Crystal  Space group  System  Theory  Remark  Result  experimental value
copper  -  (111)-oriented film, ~10 Å thick, outermost Cu replaced by Pd  revPBE  -  electron work function 5.0 eV  -
C11b molybdenum disilicide  -  point defect Ta_Mo, with 20% tantalum  DFT-PBE  -  electronic DOS in a window of about ±0.4 eV centered on the Fermi energy 0.231 states/eV per atom  -
In2GaAl2As5(11-20) surface  R3m, rhombohedral  film 6.2 angstroms in thickness  DFT-PBEsol  -  CBM depth below vacuum 4.8 eV  -
Ge3C  P-6m2  (11-20) surface, 5.4 Å film  DFT-PBEsol  -  avg. NN distance rNN 2.086 Å; vertical distance between the film's topmost and bottommost nuclei 4.687 Å; shortest interatomic distance 1.345 Å  -
Pt2Mo-type VNi2(010) surface  -  film 8.8 angstroms in thickness  PW91  -  electronic DOS in a window of about ±0.2 eV centered on the Fermi energy 1.249 states/eV per atom  -
Nb4C2PS  P-6m2  under +2.4% of biaxial strain in the (0001) plane  DFT-PBEsol  -  electronic DOS in a window of about ±0.4 eV centered on the Fermi energy 0.396 states/eV per atom  -
w-boron nitride(10-10) surface  -  film 8.8 angstroms in thickness  DFT-PBEsol  -  ionisation energy 6.4 eV  -
Mg3Sc(111) surface  Pm-3m, cubic  film 10.3 angstroms in thickness  revPBE  -  calculated electronic band gap 0.0 eV  -
Ge7C  P-43m, cubic  -  GFN1-xTB (tight binding)  -  volume 21 Å³ per atom  -
B6N3As2P  P31m  (10-10) surface, 8.9 Å film  DFT-PBEsol  -  ionisation energy 4.5 eV  -
TaTiB4  P6/mmm  neutral Ti vacancy, 24-atom cell  WC  -  electronic DOS in a window of about ±0.4 eV centered on the Fermi energy 0.158 states/eV per atom  -
MgZn3O4  P3m1  -  DFT-PBE  -  calculated width of the largest electronic gap close to EF 1.202 eV; calculated energy separation between the highest filled and lowest empty states 1.202 eV  Mg0.25Zn0.75O (alloy, wurtzite, P63mc): band gap = 3.8 eV (film, 300 K, optical absorption)
K2Au2GeSe4(010) surface  Fddd, orthorhombic  film 14.0 angstroms in thickness  DFT-PBE  -  CBM depth below vacuum 3.7 eV  -
gallium antimonide  -  (110)-oriented film, ~9 Å thick, outermost Sb replaced by P  DFT (LDA)  -  calculated min. direct gap 0.406 eV  -
CsRbSnCl6  F-43m, cubic  -  DFT-r2SCAN  -  ΔHf -1.8 eV per atom  -
Ti3S5Se  -  nanosheet  RPBE  -  electron work function 5.5 eV  -
antifluorite Rb2Se  Fm-3m  (111) surface, 13.8 Å film  DFT-PBEsol  -  CBM depth below vacuum 1.3 eV  -
PtSeTe  P3m1, trigonal  nanosheet, 3-layer  PBE+D3(BJ)  -  avg. NN distance rNN 2.605 Å; thickness t measured between outermost atomic centres 12.62 Å; average spacing between neighboring layers 4.966 Å  -
SbGaSe2Te  Cm, monoclinic  -  PBE+D3(BJ)  -  ΔHf -0.3 eV per atom  -
Sb8Se5STe6  P1  -  PET-OMAD-S+D3(BJ) (machine-learned potential)  -  Voigt–Reuss–Hill shear modulus 22.84 GPa; Hill Young's modulus EH 59.17 GPa; highest zone-center phonon frequency of the computed cell 210.3 1/cm; E_mix (ref. Sb4S3Te3 and Sb4Se3Te3, both P1) 0.730 meV per atom  -
rucklidgeite (PbBi2Te4)  -  neutral point defect Pb_Te (3-fold site), relative to the pure elements, supercell of 28 atoms  DFT (LDA)  doubtful: it includes the strain energy of another functional's geometry  formation energy 1.2 eV  -
β-tin(110) surface  -  film 4.1 angstroms in thickness  DFT-PBEsol  -  surface energy γ 0.6 J m-2  Sn (I41/amd): mean surface energy = 0.685 J/m² (solid-vapour, at the melting point)
Na9Cd2Ag16  P-62m  far pair  DFT-PBEsol  doubtful  pair interaction energy E_int (negative values indicate attraction) -0.029 eV  -
TlGaSSe  -  nanosheet  DFT-PBE  doubtful  ionisation energy 5.3 eV  -